First-principles data

Task: estimate the HISS result for KLiO (F4̄3m, #216) (on the lattice of LiAgO).
Answer: computed smallest direct gap 6.542 eV

Q: What does PET-MAD-S 1.6 (machine-learned potential) give for ordered Mg₀.₅Hg₀.₅Te (P3m1, #156)?
A: The bulk modulus is 37 GPa.

Task: estimate the optB88-vdW result for Al4P3Bi (R3m).
Answer: formation energy -0.5 eV/atom

Q: What does rVV10 give for ordered ZrS₁.₅Te₀.₅ (P3m1, #156)?
A: The density of states within about 0.2 eV of the Fermi level is 0.268 states/eV per atom.

Task: estimate the HSE06 result for 1T-PtTe₂ (+1% uniaxial strain along [11-20], other dimensions held) (remark: without LO-TO splitting).
Answer: highest zone-center phonon 175 cm-1

Q: What does PBEsol give for Co₄Cu₂Ni₅Pt (I4/mmm, #139)?
A: The magnetic moment is 0.8 μB/atom.

Q: What does r²SCAN give for CdPb₄S₅ (R3̄m, #166)?
A: The hole mass (harmonic mean over directions) is 0.258 m_e.

Task: estimate the PBEsol result for Ru₂Si₃ (P6₃/mmc, #194).
Answer: density 6.517 g/cm³, mean distance to the nearest neighbour 2.401 Å, lattice constant a 3.638 Å, lattice constant c 12.73 Å and mean distance from the Ru site to its 8 nearest neighbours 2.494 Å
In experiments on Ru2Si3 (orthorhombic Ru2Ge3 type, Pbcn), the density is 6.96 g/cm³ (X-ray density).

Q: What does PET-OMat-S (machine-learned potential) give for AgC₂SnTi₄ (P6̄m2, #187)?
A: The volume is 15 Å³/atom.

Task: estimate the WC result for AgGaSe₂ (P4₂/m, #84).
Answer: volume 30 Å³/atom
Measurements on AgGaSe2 (I-42d) find a volume of 24.26 Å³/atom (diffraction).

Task: estimate the PET-OMat-S (machine-learned potential) result for AuMg₂N (R3̄m, #166).
Answer: lowest optical phonon at the zone centre (negative if imaginary) 67.22 cm⁻¹

Q: What does HSE06 give for ordered Cd₀.₈Zn₀.₂S₀.₂Te₀.₈ (R3m, #160) (-1% biaxial strain in the (11-20) plane)?
A: The lattice constant a is 4.459 Å, the lattice constant c is 54.57 Å, the density is 5.554 g/cm³, the mean distance to the nearest neighbour is 2.685 Å, the shortest distance from Zn to its first shell of neighbours is 2.647 Å and the longest distance from Zn to its first shell of neighbours is 2.710 Å.

Q: What does HSE06 give for Al₃Nb₅ (Cmmm, #65) (on the lattice of Nb5In3) (remark: without LO-TO splitting)?
A: The highest zone-center phonon is 272 cm-1.

Task: estimate the LDA result for LaIr2Al3 (P6/mmm).
Answer: density of states within about 0.2 eV of the Fermi level 0.555 states/eV per atom

Task: estimate the r²SCAN result for Ag₂InLa₃ (P4/mmm, #123).
Answer: Drude plasma energy (mean over directions) 3.569 eV, Drude plasma energy (in the basal plane) 3.665 eV, Drude plasma energy (along c) 3.369 eV, resistivity times mean free path, ρλ (mean over directions) 18.70 10⁻¹⁶ Ω m², resistivity times mean free path, ρλ (in the basal plane) 17.76 10⁻¹⁶ Ω m² and resistivity times mean free path, ρλ (along c) 20.91 10⁻¹⁶ Ω m²

Task: estimate the r²SCAN+SOC result for Mn₃Nb₂Sc (P4/mmm, #123) (at 8 GPa) (remark: doubtful: the cells may be in different spin or electronic states, so their differences needn't come from the stated change).
Answer: density of states within about 0.2 eV of the Fermi level 0.762 states/eV per atom, largest spin moment on one atom 0.918 μB and largest orbital moment on one atom, in size 0.021 μB